Within PET-OMATPES (a learned potential that was trained on r2SCAN), at its own relaxed structure and not DFT's, CdCl2-type NiCl₂ is found to have a volume per atom of 21 Å³/atom. In the lab, it shows a volume of 20.31 Å³/atom (diffraction). K2ReH9 (P-62m) was studied in HSEsol, where its volume per atom equals 12 Å³/atom. As measured, it has a volume of 12.23 Å³/atom (diffraction). Within BEEF-vdW, with its ensemble's spread, rhombohedral KBO₂ (R3̄c) is found to have a ΔH_f of -2.3 eV per atom. In the lab, it shows a formation enthalpy of -994.96 kJ/mol (298 K). tetragonal BaTiO₃ (structure from r2SCAN relaxation) was studied in B3LYP, where its computed direct band gap equals 4.06 eV. As measured, it has a smallest direct gap of 3.05 eV (tetragonal, single crystal, 298 K, from k^2 extrapolation, optical absorption edge). rhombohedral LuCo₃ (R3̄m) was studied in BEEF-vdW, where its volume per atom equals 14 Å³/atom. Within r2SCAN0, orthorhombic LaScO3 (Pnma) is found to have a computed band gap of 7.0 eV. When it is measured, the band gap is 6.0 eV (onset of optical conductivity). zinc blende BeSe (F4̄3m) (structure from r2SCAN relaxation) was studied in r2SCANh, where its computed band gap equals 3.6 eV. As measured, BeSe (F-43m) has a band gap of 4.0 eV. Within PBE0, L21 Ru₂MnSi (remark: in its own antiferromagnetic order) is found to have a magnetization M of 0.0 μB per atom. Within DFT-r2SCAN, heazlewoodite (Ni₃S₂) is found to have a volume per atom of 13 Å³/atom. As measured, Ni3S2 (R32) has a volume of 13.50 Å³/atom (diffraction). Within RPBE, As2O5 (P212121) is found to have a computed direct band gap of 1.30 eV. Within r2SCAN+D4, anti-La2O3-type Mg₃Sb₂ is found to have a volume per atom of 26 Å³/atom. Measurements on it find a volume of 26.18 Å³/atom (diffraction). Within DFT-PBE, orthorhombic CoB (Pnma) is found to have a magnetization M of 0.0 μB per atom. orthorhombic K₂AgVS₄ (Fddd) (using the r2SCAN-rVV10 relaxed structure) was studied in DFT-HSE06, where its computed band gap equals 2.3 eV. Within r2SCAN+D3, cubic Sr₂AlNbO₆ (Fm3̄m) is found to have a high-frequency dielectric constant ε_∞ of 4.24. Within HSEsol, orthorhombic SbSeI (Pnma) is found to have a computed band gap of 2.0 eV. When it is measured, the band gap is 1.7 eV. monoclinic TeCl₄ (C2/c) was studied in vdW-DF2, where its volume per atom equals 32 Å³/atom. In experiments on it, the volume is 29.59 Å³/atom (173 K, diffraction).